Computed values

half-Heusler TiNiSb
functional: DFT (r2SCAN)
atomic volume: 17.2 A^3/atom
measured: volume 16.92 Å³/atom (diffraction)

hafnium nitride Hf2N [Pnnm]
functional: DFT (r2SCAN)
atomic volume: 15.3 A^3/atom